Computed values

formula & symmetry & system & experiment & theory & volume [Å³ per atom] \\
\hline
NbHfN$_2$ & No. 187 & - & - & r2SCAN & 11.1 \\
In$_4$NI & No. 156 & - & - & rev-vdW-DF2 & 24.6 \\
Al$_2$InN$_3$ & No. 156 & -1% uniaxial deformation along [1$\bar{1}$00] & - & PBEsol & 12.0 \\
NiCo$_3$RuSi$_{10}$ & No. 44 & biaxially strained by +3% in the (001) plane & - & PBEsol & 13.3 \\
SnHfSr$_2$O$_6$ & No. 123 & 2.5 GPa & - & PET-MAD-S 1.6 (machine-learned potential) & 13.5 \\
CrHfC & No. 156 & - & - & PBEsol & 12.5 \\
Zn$_5$Se$_2$Te$_3$ & No. 119 & +1.5% uniaxial deformation along [001] & - & PET-OMat-S+D3(BJ) (machine-learned potential) & 26.0 \\
CuAu$_3$Si$_4$ & No. 10 & - & - & PET-MAD-S 1.6 (machine-learned potential) & 16.8 \\
Ge$_5$SiN$_8$ & No. 216 & - & - & PBE & 10.0 \\
ZnMgO$_2$ & No. 166 & biaxially strained by +2% in the (0001) plane & - & RPBE & 10.6 \\
TaFeS$_4$ & No. 187 & biaxially strained by +1.5% in the (0001) plane & - & PBE+D3(BJ) & 17.7 \\
CuCoHf$_2$ & No. 123 & - & - & r2SCAN & 16.0 \\
TiHfSrSnO$_6$ & No. 216 & - & - & PBE & 13.2 \\
InSbSe$_2$Te & No. 160 & - & - & PBE+D3(BJ) & 27.5 \\
AlBN$_2$ & No. 8 & 12 GPa & - & rev-vdW-DF2 & 8.8 \\
β-cristobalite SiO2 & I-42d & +0.5% biaxial strain in the (001) plane & unstrained SiO2 (P3221): volume = 13.03 Å³/atom (diffraction) & non-SCC DFTB (tight binding) & 14.2 \\